Computed values

CdZn4SSe4 (space group I-4m2) by r2SCAN => V/N 23.2 A^3/atom
Pd3Sn2S2 (palladium tin sulfide) (space group R-3m, #166) by r2SCAN+D3(BJ) => N(E) within ~0.2 eV of EF 0.406 states/eV per atom
Y2ScInN4 (yttrium scandium indium nitride) (space group Cmmm, #65) by optB88-vdW => formation energy -1.67 eV/atom
Mg3N2 (magnesium nitride) (space group P63/mmc, #194), (0001) biaxial strain, ε = +1% by SCAN+rVV10 => calculated energy band gap 1.90 eV; vs observed: unstrained Mg3N2 (Ia-3): band gap 2.8 eV
TaO2 (space group P-3m1) by r2SCAN+D3(BJ) => N(E) within ~0.2 eV of EF 0.711 states/eV per atom, Fermi-surface average of vF 3.074 10⁵ m/s
NaLiSrBr4 (space group Cm), at 2 GPa by r2SCAN => V/N 28.1 A^3/atom
RbNaMgO2 (space group C2/c) by PBEsol+D3(BJ) => calculated min. direct gap 2.906 eV
BaAg2Si2 (barium silver silicide) (space group I4/mmm, #139) by r2SCAN (remark: without LO-TO splitting) => maximum zone-center phonon frequency (no LO-TO splitting) 358 cm^-1
Cd3ZnTe4 (cadmium zinc telluride) (space group Amm2, #38), uniaxial strain ∥ [100]: -1.5% by bond-order (force field) => lowest zone-centre optic mode frequency (negative when imaginary) 49.20 cm^-1
Zn3SnSe4 (space group I-42m) by HSE06 => formation energy -0.61 eV/atom
GeLiP (space group P3m1, #156) by PET-MAD-S 1.6+D3(BJ) (machine-learned potential) => GH 26.00 GPa, Young's modulus E in the Hill approximation 65.81 GPa, C11 124.4 GPa, C12 33.04 GPa, C13 20.02 GPa, C33 58.58 GPa
PtTe2 (space group P-3m1), +0.75% shear strain between [1-100] and [11-20] by HSE06 => N(E) within ~0.2 eV of EF 0.311 states/eV per atom, Fermi-surface average of vF 5.386 10⁵ m/s, E_strain 0.250 meV per atom, shear stress 0.425 GPa
Ta2Se (tantalum selenide) (space group P4/nmm, #129), (001) biaxial strain, ε = +2% by r2SCAN => N(E) within ~0.2 eV of EF 0.536 states/eV per atom
Al-Sc-In compound AlSc2In (space group Cmcm, #63), lattice fixed to that of MgSc2In by HSE06 => N(E) within ~0.2 eV of EF 0.426 states/eV per atom
Ga6S2Sb3Se (space group C2/m, #12) by HISS (remark: doubtful: the cell and its end members may not have kept one structure) => ΔH_mix relative to Ga2SbSe (R-3m) and Ga2SbS (R-3m) 0.803 meV per atom
C2F4 (space group P21/c, #14), 4 GPa by r2SCAN+D3(BJ) (remark: without LO-TO splitting) => maximum zone-center phonon frequency (no LO-TO splitting) 1935 cm^-1
NiAs-type BaO (space group P63/mmc, #194), +2% equibiaxial strain in (10-10), other strain components zero by r2SCAN => calculated min. direct gap 2.932 eV; vs observed: unstrained BaO (NaCl type, Fm-3m): smallest direct gap 3.98 eV (single crystal, 2 K, direct gap at X point)
HN2Sr2 (space group C2/c, #15) by AM05 => N(E) within ~0.2 eV of EF 0.381 states/eV per atom
LaIrAu (space group P-6m2) by PBEsol (remark: doubtful: the cell is unstable against strain in DFT) => C11 136.0 GPa, C12 212.0 GPa, C13 77.50 GPa, C33 101.0 GPa, C44 23.45 GPa
Mg-Mo-Ir compound MgMoIr2 (space group P4/mmm, #123) by RPA@r2SCAN (remark: doubtful: it includes the strain energy of another functional's geometry) => formation energy -0.33 eV/atom
Ti-In-Sn compound Ti6InSn (space group P-6m2, #187) by PBEsol+DMFT => largest local d moment surviving at long times in the paramagnet 0.234 μ_B, maximum short-time (τ = 0) d-shell moment 1.690 μ_B, QP mass enhancement 1.263
Br3H2IK2 (space group P3m1, #156) by r2SCAN => formation energy -1.13 eV/atom
Sr-Ag-Ga compound Sr2AgGa (space group P4/mmm, #123) by MS2 => formation energy -0.23 eV/atom
MgBeHg2Te4 (magnesium beryllium mercury telluride) (space group I-42m, #121) by PET-OMat-S (machine-learned potential) => lowest zone-centre optic mode frequency (negative when imaginary) 30.35 cm^-1
In3AsN2 (space group Cmc21) by r2SCAN => maximum zone-centre vibrational frequency of the computational cell 531.9 cm^-1, ΔH_mix relative to InN (P63mc) and InAs (P63mc) 83.20 meV per atom
BaAuCdGe2 (space group I-4m2) by LDA => N(E) within ~0.2 eV of EF 0.280 states/eV per atom
BaSrBi2O2Te3 (space group Cm), on the lattice of BaSrBi2O2Se3 by HSE06 => lowest zone-centre optic mode frequency (negative when imaginary) 49.83 cm^-1
MgMoN2 (magnesium molybdenum nitride) (space group P63mc, #186) by r2SCAN => orientationally averaged effective hole mass (harmonic average) 0.700 m_e
Ti-Pt-In compound TiPt2In (space group Fm-3m, #225), lattice fixed to that of TiNi2In by PBEsol => N(E) within ~0.2 eV of EF 0.738 states/eV per atom, Fermi-surface average of vF 3.868 10⁵ m/s
AsCd2I (space group I-42d, #122) by r2SCAN => average electron effective mass 0.11 m_e
W2Mo (space group P4/mmm) by HSE06 => N(E) within ~0.2 eV of EF 0.395 states/eV per atom
LaPdAs (lanthanum palladium arsenide) (space group I41md, #109) by rev-vdW-DF2 => formation energy -1.22 eV/atom